HSE06+D3 gives MgHg2Se2S (space group No. 36) a volume of 25.9 A^3/atom.
DFT (r2SCAN) gives Ti5Si3 (space group P63/mcm) (no spin) a volume of 15.3 A^3/atom. Experimentally, Ti5Si3 (P63/mcm) has a volume of 15.57 Å³/atom (diffraction).
DFT (r2SCAN) predicts that Y4Al2O (space group I4/mmm) has a volume of 24.1 A^3/atom.
vdW-DF3-opt2 predicts that SnTe (space group No. 62) has a volume of 31.9 A^3/atom. In experiments on SnTe (Fm-3m), the volume is 31.55 Å³/atom (diffraction).